Calculated properties

We ran PBEsol on Y2Pt3PdZn2 (P3m1) (remark: without LO-TO splitting) and found that its ω$_{max}$(Γ) is 199 1/cm.
We ran rVV10 on ordered PdSe$_{0.75}$S$_{1.25}$ (#156) (remark: without LO-TO splitting) and found that its ω$_{max}$(Γ) is 291 1/cm.
We ran rVV10 on Mo2Sn2PtS10 (P-3m1) (remark: without LO-TO splitting) and found that its ω$_{max}$(Γ) is 364 1/cm.
We ran r²SCAN on PtNi$_2$Si$_4$ (#166) (remark: without LO-TO splitting) and found that its ω$_{max}$(Γ) is 386 1/cm.
We ran HSE06 on MgSe$_2$ (#166) (biaxially strained by +3.6% in the (0001) plane) (remark: without LO-TO splitting) and found that its ω$_{max}$(Γ) is 293 1/cm.
When MgSeO4 (Cmcm) is calculated with r²SCAN (remark: without LO-TO splitting), the ω$_{max}$(Γ) is 970 1/cm.
We ran PBEsol on PdGa (#62) (same cell size and shape as PdSn) (remark: without LO-TO splitting) and found that its ω$_{max}$(Γ) is 142 1/cm.
When K$_2$SrSiO$_4$ (#121) is calculated with PBEsol (remark: without LO-TO splitting), the ω$_{max}$(Γ) is 856 1/cm.
We ran SevenNet-0 (machine-learned potential) on CoPt (#129) (remark: without LO-TO splitting) and found that its ω$_{max}$(Γ) is 197 1/cm.
When Be$_3$Hg$_2$ZnS$_6$ (#156) (-3.6% biaxial strain parallel to (0001), zero out-of-plane strain) is calculated with PBEsol (remark: without LO-TO splitting), the ω$_{max}$(Γ) is 671 1/cm.
When In$_2$Al$_2$NP$_3$ (#38) (-4.5% biaxial strain parallel to (001), zero out-of-plane strain) is calculated with r²SCAN (remark: without LO-TO splitting), the ω$_{max}$(Γ) is 658 1/cm.
We ran PET-MAD-S 1.6 (machine-learned potential) on Ag$_2$HgSnS$_3$Se (#8) (ε_[010] = -2%, uniaxial) (remark: without LO-TO splitting) and found that its ω$_{max}$(Γ) is 325 1/cm.
When InB$_3$P$_4$ (#8) is calculated with PBEsol (remark: without LO-TO splitting), the ω$_{max}$(Γ) is 755 1/cm.
We ran HSE12s on MgPtPd$_2$ (#123) (+2% biaxial strain parallel to (001), zero out-of-plane strain) (remark: without LO-TO splitting) and found that its ω$_{max}$(Γ) is 233 1/cm.
We ran PBEsol on Ti$_4$MoAl (#123) (remark: without LO-TO splitting) and found that its ω$_{max}$(Γ) is 311 1/cm.
When Sc$_2$CuAuC (#123) (at p = 4 GPa) is calculated with r²SCAN (remark: without LO-TO splitting), the ω$_{max}$(Γ) is 736 1/cm.
When aluminium monoxycarbide (Al$_2$CO) (#166) (biaxially strained by +1% in the (11$\bar{2}$0) plane) is calculated with PBEsol (remark: without LO-TO splitting), the ω$_{max}$(Γ) is 741 1/cm.
We ran HSE06 on CaCu$_2$Sn$_2$ (#12) (remark: without LO-TO splitting) and found that its ω$_{max}$(Γ) is 213 1/cm.
When Ga$_2$Al$_3$As$_4$P (#160) is calculated with PET-OMat-S (machine-learned potential) (remark: without LO-TO splitting), the ω$_{max}$(Γ) is 424 1/cm.
We ran SevenNet-0 (machine-learned potential) on Ta$_2$AgGa$_5$ (#123) (remark: without LO-TO splitting) and found that its ω$_{max}$(Γ) is 183 1/cm.
When LiFe2IO6 (R3) (on the lattice of LiNi2IO6) is calculated with PBEsol (remark: without LO-TO splitting), the ω$_{max}$(Γ) is 602 1/cm.
When Nb$_5$Pd (#65) is calculated with HSE06 (remark: without LO-TO splitting), the ω$_{max}$(Γ) is 239 1/cm.
When ScCoFeGe$_2$ (#119) (biaxially strained by -0.75% in the (001) plane) is calculated with r²SCAN (remark: without LO-TO splitting), the ω$_{max}$(Γ) is 350 1/cm.
We ran PET-OMat-S (machine-learned potential) on Co$_4$NiPtGa$_6$ (#139) (at p = 10 GPa) (remark: without LO-TO splitting) and found that its ω$_{max}$(Γ) is 301 1/cm.
As measured, unstrained WSnO4 (Pnna) has a highest zone-centre phonon of 778 cm⁻¹ (powder, micro-Raman spectroscopy). We ran HSE06 on α-WSnO$_4$ (+2.25% biaxial strain parallel to (100), zero out-of-plane strain) (remark: doubtful: the cell may not be fully relaxed; without LO-TO splitting) and found that its ω$_{max}$(Γ) is 993 1/cm.
We ran r²SCAN on CsRbCa$_2$As$_2$ (#99) (remark: without LO-TO splitting) and found that its ω$_{max}$(Γ) is 222 1/cm.
When Li$_2$RuIn (#216) is calculated with BEEF-vdW (remark: without LO-TO splitting), the ω$_{max}$(Γ) is 468 1/cm.
We ran PBEsol on Ti$_2$MoAlN$_2$ (#44) (at p = 12 GPa) (remark: without LO-TO splitting) and found that its ω$_{max}$(Γ) is 717 1/cm.
We ran PBEsol on Mn2SnTe4 (Cmmm) (remark: not the ground state; without LO-TO splitting) and found that its ω$_{max}$(Γ) is 171 1/cm.
We ran PBEsol on InGaPAs (#156) (biaxially strained by -0.8% in the (10$\bar{1}$0) plane) (remark: without LO-TO splitting) and found that its ω$_{max}$(Γ) is 359 1/cm.
We ran r²SCAN on RuPt (#123) (same cell size and shape as CoPt) (remark: without LO-TO splitting) and found that its ω$_{max}$(Γ) is 254 1/cm.
We ran PET-OMAD-S (machine-learned potential) on Be2PN3 (Cmc21) (remark: without LO-TO splitting) and found that its ω$_{max}$(Γ) is 1016 1/cm.